First-principles data

## YAuBi2, (101) surface slab, film thickness ca. 8 Å, Miller indices {112} referred to the underlying tetragonal lattice
rev-vdW-DF2 results
density of states within about 0.2 eV of the Fermi energy: 0.501 states/eV per atom

## orthorhombic TaW5Mo6 (Immm, #71), (001) slab, t_film = 13.4 Å
HSE06 results
density of states within about 0.2 eV of the Fermi energy: 0.458 states/eV per atom

## Pd4Au3Al (I4/mmm)
WC results
density of states within about 0.2 eV of the Fermi energy: 0.202 states/eV per atom

## hexagonal NbAuAl (P-6m2, #187), (11-20) slab, t_film = 8.7 Å
LDA results
density of states within about 0.2 eV of the Fermi energy: 0.611 states/eV per atom

## monoclinic RuPtO4 (P2_1/c, #14), (010) slab, t_film = 9.0 Å
r2SCAN results
density of states within about 0.2 eV of the Fermi energy: 0.631 states/eV per atom

## tetragonal Ca2Pd3 (P4/mbm, #127), (100) slab, t_film = 14.0 Å
HSE06 results
density of states within about 0.2 eV of the Fermi energy: 0.266 states/eV per atom

## PtCu4, (001) surface slab, ca. 7 Å thick, outermost copper exchanged for cobalt
HSE06 results
density of states within about 0.2 eV of the Fermi energy: 0.266 states/eV per atom
spin polarization near the Fermi level: -23.70 %
maximum spin magnetic moment on a single atom: 2.434 Bohr magnetons

## Mg2RhAl3 (P63/mmc), (10-10) surface, 13.6 Å film
PBEsol results
density of states within about 0.2 eV of the Fermi energy: 0.415 states/eV per atom

## cubic LiNi2Si (Fm-3m, #225), (110) slab, t_film = 9.7 Å
PBEsol results
density of states within about 0.2 eV of the Fermi energy: 0.547 states/eV per atom

## MnRh6Al5 (Cmmm), (010) surface, 6.3 Å film
HSE06 results
density of states within about 0.2 eV of the Fermi energy: 0.251 states/eV per atom
maximum spin magnetic moment on a single atom: 4.170 Bohr magnetons

## hexagonal ZrZn3 (P6_3/mmc, #194)
r2SCAN results
density of states within about 0.2 eV of the Fermi energy: 0.382 states/eV per atom

## TiMnSb (Pnma), (010) surface, 5.7 Å film
PBEsol results
remark: doubtful
density of states within about 0.2 eV of the Fermi energy: 0.782 states/eV per atom
spin polarization near the Fermi level: -0.76 %
maximum spin magnetic moment on a single atom: 3.086 Bohr magnetons

## orthorhombic Pt6Ni5Si (Cmmm, #65), (010) slab, t_film = 5.8 Å
LDA results
density of states within about 0.2 eV of the Fermi energy: 1.604 states/eV per atom
spin polarization near the Fermi level: -44.30 %
maximum spin magnetic moment on a single atom: 0.702 Bohr magnetons

## CaYCu2Ga4 (Amm2), (110) surface, 8.9 Å film
LDA results
remark: doubtful
density of states within about 0.2 eV of the Fermi energy: 0.401 states/eV per atom

## Tc2P3, (100) film, about 10 Å thick, with Sb for the outermost P
HSE06 results
density of states within about 0.2 eV of the Fermi energy: 0.326 states/eV per atom

## Pt3Ni, (100) surface slab, ca. 8 Å thick, outermost nickel exchanged for cobalt
WC results
density of states within about 0.2 eV of the Fermi energy: 1.571 states/eV per atom
spin polarization near the Fermi level: -28.64 %
maximum spin magnetic moment on a single atom: 2.051 Bohr magnetons

## ScRu2Ga2 (P4/mbm), (100) surface, 10.6 Å film
PBEsol results
density of states within about 0.2 eV of the Fermi energy: 0.601 states/eV per atom

## orthorhombic UB2C, (001) slab, t_film = 8.1 Å
PBEsol results
density of states within about 0.2 eV of the Fermi energy: 1.288 states/eV per atom

## hexagonal TaNiSi (P-62m, #189)
HISS results
density of states within about 0.2 eV of the Fermi energy: 0.389 states/eV per atom

## trigonal Ni2CuAl2 (P3m1, #156)
TM results
density of states within about 0.2 eV of the Fermi energy: 0.518 states/eV per atom

## tetragonal Pt4Pd3Sb (I4/mmm, #139), (100) slab, t_film = 4.0 Å
HSE12s results
density of states within about 0.2 eV of the Fermi energy: 0.539 states/eV per atom

## orthorhombic CoNi3 (Imm2, #44)
PBEsol results
density of states within about 0.2 eV of the Fermi energy: 1.411 states/eV per atom
mean magnitude of the group velocity on the Fermi surface: 2.161 10⁵ m/s
spin polarization near the Fermi level: -77.36 %
Voigt–Reuss–Hill shear modulus: 98.55 GPa
polycrystalline Young's modulus (Hill): 259.1 GPa
maximum spin magnetic moment on a single atom: 1.740 Bohr magnetons
measured: CoNi3 (alloy, Fm-3m): ordered moment = 1.9 μB (for Co, neutron diffuse scattering)

## trigonal Ti2TaRu6Al3 (P-3m1, #164), (10-10) slab, t_film = 7.4 Å
HSE06 results
density of states within about 0.2 eV of the Fermi energy: 0.435 states/eV per atom

## trigonal YScCu2Ga2 (P-3m1, #164), (11-20) slab, t_film = 8.5 Å
r2SCAN results
density of states within about 0.2 eV of the Fermi energy: 0.600 states/eV per atom

## tetragonal TiAu2Cu (P4/mmm, #123), (110) slab, t_film = 4.2 Å
LDA+SOC results
density of states within about 0.2 eV of the Fermi energy: 0.849 states/eV per atom
largest single-atom μ_orb (magnitude): 0.028 Bohr magnetons

## Hf3SiC (Cmcm), (110) surface, 6.5 Å film
PBEsol results
density of states within about 0.2 eV of the Fermi energy: 0.770 states/eV per atom

## Y2PtAg (P4/mmm), (110) surface, 5.0 Å film
HSE06 results
remark: doubtful
density of states within about 0.2 eV of the Fermi energy: 0.747 states/eV per atom

## trigonal Pt3CuAl6 (P3m1, #156), (11-20) slab, t_film = 8.4 Å
r2SCAN results
remark: doubtful
density of states within about 0.2 eV of the Fermi energy: 0.355 states/eV per atom

## monoclinic Ca3Ga2Ge4 (C2/m, #12), (010) slab, t_film = 8.2 Å
optPBE-vdW results
remark: doubtful: the cells may differ in a second way, such as a distortion that only some of them made, so their differences needn't come from the stated change
density of states within about 0.2 eV of the Fermi energy: 0.303 states/eV per atom

## rhombohedral IrNiSi4 (R-3m, #166), (11-20) slab, t_film = 5.9 Å
PBEsol results
density of states within about 0.2 eV of the Fermi energy: 0.506 states/eV per atom

## rhombohedral FeCo4 (R-3m, #166), (0001) slab, t_film = 4.0 Å
r2SCAN results
density of states within about 0.2 eV of the Fermi energy: 0.817 states/eV per atom
spin polarization near the Fermi level: -63.16 %
maximum spin magnetic moment on a single atom: 3.003 Bohr magnetons

## orthorhombic Ca2IrPdZn (Imm2, #44), (100) slab, t_film = 6.2 Å
HSE06 results
remark: doubtful
density of states within about 0.2 eV of the Fermi energy: 0.393 states/eV per atom